Hf$_{3}$NbO$_{8}$ (Amm2, #38), -1% [010] uniaxial strain / GGA-PBEsol / distance from Hf to its farthest first-shell neighbor 2.362 Å / average transverse strain 0.342 %
ordered HfGe$_{0.5}$Sn$_{0.5}$ (R3m, #160) / PET-OMat-S (machine-learned potential) / B$_{0}$ 84 GPa
Si$_{2}$CO$_{6}$ (C222, #21) / revPBE (remark: doubtful: it includes the strain energy of another functional's geometry) / E$_{f}$ -1.80 eV/atom
InB$_{6}$N$_{7}$ (Fmm2, #42) / GFN1-xTB (tight binding) / mean atomic volume 10.3 A^3/atom
ordered Ga$_{0.8}$Al$_{0.2}$P$_{0.4}$As$_{0.6}$ (R3m, #160), (0001) in-plane biaxial strain of -2.25% / GGA-PBEsol / mean atomic volume 20.9 A^3/atom
TeSe$_{2}$ (P4$_{3}$2$_{1}$2, #96), (110) in-plane biaxial strain of -1% / GGA-PBEsol / theoretical lowest direct band-gap energy E$_{dir}$ 0.816 eV
Ni$_{2}$CuSn (Fm$\bar{3}$m, #225), -1.2% [111] uniaxial strain / GGA-PBE / lattice parameter a 5.981 Å / volumetric mass density 9.302 g/cc / mean NN distance 2.560 Å / shortest Cu–neighbor distance in the first coordination shell 2.556 Å / distance from Cu to its farthest first-shell neighbor 2.601 Å / average transverse strain 0.304 %; vs measured: unstrained Ni2CuSn (Fm-3m): a = 5.932 Å (diffraction)
beta-silicon nitride (P6$_{3}$/m, #176), (0001) in-plane biaxial strain of -1.5% / GGA-PBE / lattice parameter a 7.549 Å / cell parameter along the c axis 2.946 Å / volumetric mass density 3.205 g/cc / mean NN distance 1.727 Å / shortest Si–neighbor distance in the first coordination shell 1.723 Å / distance from Si to its farthest first-shell neighbor 1.742 Å; vs measured: unstrained Si3N4 (β, P63/m): a = 7.595, c = 2.902 Å (X-ray diffraction), density 3.2 g/cm³ (whisker)